Y2Sc4Ge3O2 (I4/mmm, tetragonal), neutral Y vacancy, 33-atom simulation cell by GGA-PBEsol -> density of states N(E) averaged over approximately E_F ± 0.4 eV 0.415 states/eV per atom
Nb6PtAl (Pm-3, cubic), Al-site Si, 1 out of 4 by GGA-PBEsol -> density of states N(E) averaged over approximately E_F ± 0.4 eV 1.135 states/eV per atom
Mg2IrZn2 (C2/c, monoclinic), Zn-site Au, 1 out of 12 by r2SCAN+rVV10 -> density of states N(E) averaged over approximately E_F ± 0.4 eV 0.316 states/eV per atom
MnSn2 (manganese distannide) (I4/mcm, tetragonal), Sn-site Be, 1 out of 16 by HSE06 hybrid DFT -> density of states N(E) averaged over approximately E_F ± 0.4 eV 0.395 states/eV per atom, spin polarization ratio near the Fermi energy -11.29 %, total spin magnetic moment of the cell 31.5 μ_B, largest on-site spin moment 4.245 μ_B
Sc6Te5BrS6 (P-1, triclinic), dopants far apart by r2SCAN meta-GGA -> density of states N(E) averaged over approximately E_F ± 0.4 eV 0.272 states/eV per atom
MoReS3Te (Pm, monoclinic), neutral Mo interstitial, 24-atom simulation cell by rVV10 -> density of states N(E) averaged over approximately E_F ± 0.4 eV 0.561 states/eV per atom
WV2O6 (P42/mnm) by r2SCAN meta-GGA -> density of states N(E) averaged over approximately E_F ± 0.4 eV 0.360 states/eV per atom, spin polarization ratio near the Fermi energy 92.54 %, largest on-site spin moment 1.688 μ_B; vs experiment: ordered moment = 0.9 μB (for V, neutron powder diffraction)
Hf2Mo3Cr (R-3m, rhombohedral), neutral antisite Mo on the Cr sublattice, 24-atom simulation cell by GGA-PBEsol -> density of states N(E) averaged over approximately E_F ± 0.4 eV 0.619 states/eV per atom